First-principles data

Crystal, Symmetry, Functional, Result, observed
B1 yttrium monoantimonide, -, HSE06, lattice parameter a 6.192 Å, "a = 6.165 Å (single crystal, 293 K, single-crystal X-ray diffraction)"
neodymium tetraboride, P4/mbm, PBE0, lattice parameter a 7.212 Å; cell parameter along the c axis 4.105 Å, "a = 7.219, c = 4.102 Å (tetragonal)"
cotunnite-type strontium dihydride, Pnma, B3LYP, lattice parameter a 6.423 Å; b-axis lattice constant 3.868 Å; cell parameter along the c axis 7.360 Å, "a = 6.361, b = 3.857, c = 7.303 Å (293 K, diffraction, on the paper's own axes)"
m-lithium zirconium oxide, -, LDA, lattice parameter a 5.229 Å; b-axis lattice constant 8.936 Å; cell parameter along the c axis 5.296 Å; lattice angle β 111.06 degrees, "a = 5.422, b = 9.022, c = 5.419 Å (neutron powder diffraction, on the paper's own axes)"